Computed values

LDA predicts that antipolar orthorhombic (Pbca) ZrO2 doped with 6.25 cat.% Ce (on a (111) polar-phase template at +3% epitaxial strain, in its own energetically favored orientation, one Zr30Ce2O64 quasirandom configuration) (remark: not checked against measurements) has an energy difference from the polar Pca2_1 film, E − E_film(Pca2_1) of -0.9 meV per formula unit.

RPBE//rev-vdW-DF2 predicts that the reaction HCOOH* + F* → HCOO* + HF* on Mo(110) precovered with 10.7 F per nm² (1.12 nm² cell) (remark: an adsorbed state may be short-lived; the layer rearranges into a higher form than its reference, and a lower one may exist; the layer has a lower arrangement that the search missed) has a reverse activation energy relative to the separately adsorbed products of 0.51 eV.

PBEsol on r2SCAN+rVV10 geometries predicts that free-standing HfO2(111) (cubic P-43m parent phase, thickness of 5 cation layers) (at -3% biaxial strain, bare, held to its symmetry) (remark: not checked against measurements) has a parent-crystal energy at the film's strain, referenced to the bulk monoclinic P21/c phase at zero strain of 200.6 meV per cation.

B2GP-PLYP-D3(BJ)//ωB97X-D3(BJ) gives the gas-phase dissociative electron attachment e⁻ + Te(SiMe3)Cl → TeCl + SiMe3⁻ (remark: not checked against measurements) a thermodynamic energy threshold E_thr at 0 K of 2.12 eV.

r2SCAN+rVV10 gives a coherent epitaxial Ta layer on clean ZrN(100) (remark: this method missed its lab check on wetting) a ΔE per atom for adding monolayer 1 from unstrained bulk metal (< 0 for wetting) of 1.45 eV, a formation energy per atom of monolayer 2 relative to the unstrained bulk metal of -0.46 eV, a formation energy per atom of monolayer 3 relative to the unstrained bulk metal of -0.29 eV, a γ(1 ML/substrate) − γ(bare substrate), with μ_metal = E_bulk of 2.21 J m⁻² and a binding energy per atom of the first monolayer relative to free atoms (positive = bound) of 6.86 eV.

GGA-PBEsol gives the band of the wag of NH2 bonded to Hf and Si (one mode per cell) at the reacting site after the step N-H* + Hf(NEtMe)4 → N-Hf(NEtMe)3* + HNEtMe on low-cristobalite SiO2(101) (NH2 coverage: 4.9 nm⁻²) (supercell cross-section 1.6 nm²) (remark: such values missed their lab check in r2SCAN+rVV10; one of several forms of this termination; the product may have lower forms) a vibrational frequency in the harmonic approximation of 870 cm⁻¹.

r2SCAN+rVV10 predicts that a single Mo adatom on Cu(111) with 0.25 ML Pb substituted into the top layer (remark: this method missed its lab check on metal adatoms; the adatom is metastable, as it's lower once it enters or rearranges the surface; functionals disagree on its spin; the added element's arrangement is assumed) has a ΔE_ads from the free atom (negative = exothermic) of -2.743 eV.

RPBE//rev-vdW-DF2 gives tetragonal WSi2(112) slab, Si-terminated, with adsorbed atomic W (remark: the same calculation in rev-vdW-DF2 missed its lab check) a formation energy relative to W(s) of 1.31 eV.

optB88-vdW//rev-vdW-DF2 gives the loss of fluorine from Al(CH3CH(CH2)CH3)3F* to form Al(CH3CH(CH2)CH3)3* and F* on aluminum-terminated Al3Ti(110) (remark: the same calculation in rev-vdW-DF2 missed its lab check; only an estimate, as no saddle converged) an ETS − EIS, with the adsorbed reactant as initial state of 0.80 eV.

ωB97M-V/SMD//B3LYP-D4 predicts that Si–H bond scission by OH⁻(aq) in the SiGe model cluster Si(GeH3)2(OH)–H (associative attack at 1 molar etchant, with 3 more water molecules included explicitly) (remark: this method missed its lab check) has a Gibbs free energy barrier at 25 °C (largest rise from the reactants or any preceding minimum) of 57.9 kJ/mol, a log10 of the reaction rate per bond in 1/s from the Eyring equation at 25 °C with 1 M etchant of 2.7 and a log10 of the bimolecular Eyring rate constant per bond (L mol⁻¹ s⁻¹, 25 °C, dilute limit) of 5.3.

PBE0-D3(BJ) gives the gas-phase reaction SiH3(NsBu2) + HF → SiH3F + HNsBu2 (remark: not checked against measurements; the barrier from the reactants' complex may be much higher) a ΔH^‡ at 298 K for one step, referenced to isolated reactants of 2.5 kJ/mol and an entropy of activation at 298 K and 1 bar (elementary step, from separated reactants) of -167 J/(mol K).

rev-vdW-DF2 gives F2 on unpassivated, bare Ru(0001) (coverage 0.99 per nm², reacted: split into 2 × F (on Ru), 1 F-F bond opened) (remark: the same calculation in r2SCAN+rVV10 missed its lab check) a reactive adsorption energy relative to the gas-phase molecule (negative = exothermic) of -6.20 eV.

ωB97M-V/SMD//B3LYP-D4 gives the intermediate in the aqueous cleavage of the Ga-Sb bond of GaCl2(H2O)-SbH2 (a cluster model of GaSb) by acid hydrolysis with H3O⁺ (3 further explicit waters, etchant at 1 mol/L, hydrolysis; at this point: with the bond whole and no new group other than water on the metal) a Wiberg bond index (WBI) for the Ga-Sb bond to the departing group of 0.80, an IAO net charge q(Ga) of the central atom of 0.80 e and a charge of the departing Sb atom in the intrinsic atomic orbital basis of 0.75 e.

HSE06 predicts that a W substitutional on Ga (W_Ga) in zincblende GaAs (each chemical potential set to the energy per atom of the pure element) (remark: a hybrid suits this metal reservoir poorly; not checked against measurements) has an energy of defect formation with the Fermi level at the gap centre of 3.57 eV, a preferred defect charge q with the electron chemical potential at mid-gap of 1 e, a defect formation energy at the valence band maximum (q = +1) of 2.89 eV, a defect formation energy at the valence band maximum (q = 0) of 3.79 eV and a defect formation energy at the valence band maximum (q = -1) of 5.10 eV.

r2SCAN+rVV10 gives the reaction Si-H* + Ti(NMe2)4 → Si-Ti(NMe2)3* + HNMe2 (ligand exchange on a hydrogen-ended surface) on Si(100)-(2×1), with one H on each dimer atom (1.18 nm² cell) a Ti-Si bond length of the newly formed bond in the product of 2.69 angstrom.

r²SCAN predicts that a Zn atom (neighbours O at 1.90, 1.93, 1.99 and 2.14 Å; H at 1.70 Å; nearest metal Zn at 3.02 Å; 1.7 Å from the defect) at interstitial H (charge 0; as H on metal; nearest metals Zn at 1.7 Å, In at 2.0 Å, Zn at 2.3 Å, In at 2.8 Å and In at 2.9 Å) in In-Zn-O in the amorphous phase (In:Zn at. ratio 1:2) (remark: a learned potential made the glass; the structure isn't a minimum in HSE06; the isotropic part lacks core polarization; this form is never the stable one in HSE06) has an isotropic ⁶⁷Zn hyperfine coupling constant of -50.2 MHz, a smallest-magnitude principal value of the ⁶⁷Zn hyperfine tensor of -34.0 MHz, an intermediate-magnitude ⁶⁷Zn A-tensor principal component of -50.1 MHz and a principal ⁶⁷Zn hyperfine coupling constant of largest magnitude of -66.5 MHz.

rev-vdW-DF2//r2SCAN+rVV10 predicts that the reaction N-H* + WCl5 → N-WCl4* + HCl at a full inhibitor layer of acetylacetone (enol) (bound by Hacac + NH2* → C5H7O2* + NH3; 3.4 per nm²) on amorphous Si3N4 with 4.3 NH2 and 4.3 NH per nm² (1.16 nm² cell) (remark: not checked against measurements; a structure isn't fully relaxed; from a constrained structure, not a true saddle; its edge-sharing tetrahedra may be unusually reactive; one patch of a glass that a learned potential made; other bonds change too; the slab has a lower form) has a ΔE‡ relative to the separated reactants of 2.86 eV, an energy barrier with respect to the adsorbed state of 4.41 eV and a change in transition-state energy on inhibition, inhibited minus uninhibited, most favourable site on each surface of 4.16 eV.

LAK on r2SCAN geometries predicts that an O atom (bonded to 2 In and 2 Zn; 3.91 Å from the defect) at an O vacancy (charge 0; the missing O was bonded to 2 In and 1 Ga; nearest metals In at 1.9 Å, In at 1.9 Å, Ga at 3.0 Å, In at 3.1 Å and Ga at 3.5 Å) in non-crystalline InGaZnO4 (remark: such values missed their lab check; a learned potential made the glass) has an oxygen-17 quadrupolar coupling C_Q of 1.96 MHz.

r2SCAN+rVV10 predicts that polar orthorhombic HfO2 (space group 29) with cation-site Ca at 3.12% and compensating O vacancies on 1.56% of the O sublattice (on a (111) polar-phase template at 0% epitaxial strain, in its own energetically favored orientation, one Hf31CaO63 quasirandom configuration) has an ECN of Ca of 5.9, a mean bond length at Ca sites of 2.293 angstrom, an ECN of Hf of 6.7, a mean bond length at Hf sites of 2.128 angstrom, an ECN of O of 3.4 and a mean bond length at O sites of 2.130 angstrom.

RPBE predicts that Sn at the coincidence interface of Cu(111) with Si-terminated 3C-SiC(111) (one solute atom per 0.72 nm², matched at 13:9 surface cells, rotated by 13.9°, SiC strained by -1.4% and -1.4%) (remark: the same calculation in r2SCAN missed its lab check; an idealized interface, with no sites tried inside the SiC; the conductor would break within itself first) has a Rice-Wang embrittlement energy per solute atom, signed negative for embrittlers and positive for cohesion enhancers, solute ending up on the Cu fracture surface of -0.87 eV.

r2SCAN-D4//ωB97X-D3(BJ) predicts that the gas-phase dissociative ionization e⁻ + TaCl5(PMe3) → TaCl4(PMe3) + Cl⁺ + 2 e⁻ (remark: not checked against measurements) has a thermodynamic energy threshold E_thr at 0 K of 16.87 eV.

r2SCAN+rVV10 predicts that perovskite SrTiO3 with 3 Ba for Sr in 4 formula units (lowest arrangement found, (001) film at +2% biaxial strain, space group Pmm2, pseudocubic axes a ≤ b) (remark: not checked against measurements; for one orientation of the dopants; the cell is polar, so this may be a frozen ferroelectric's response; omits the quantum motion that keeps real SrTiO3 non-polar; includes local shifts around the defects) has an ionic polarisation using formal charges of 28.0 μC/cm2.

r2SCAN-D4/SMD//B3LYP-D4 gives the MoO2(OH)-OMoO2OH + 2 HF reaction (aqueous, Mo-O cleavage, MoO3 cluster model) (3 more waters included explicitly, 1 mol dm⁻³ etchant with its components already associated, metal first takes up the new ligand) (remark: this method missed its lab check; includes the metal's uptake of water; the metal may hold too few waters; forms with a further bridge, which can be much lower, were left out) a relative Gibbs energy of IM3 (bond unbroken, new non-aqua ligand on the metal center, separated reactants = 0, 25 °C) of -24.1 kJ/mol and a ΔG(separated reactants → product complex) at 25 °C of -3.4 kJ/mol.

In the lab, AlH3 (Pnnm) shows a volume of 9.52 Å³/atom (293 K, diffraction). rev-vdW-DF2 gives AlH3 in No. 167 a mean atomic volume of 8.4 Å³/atom.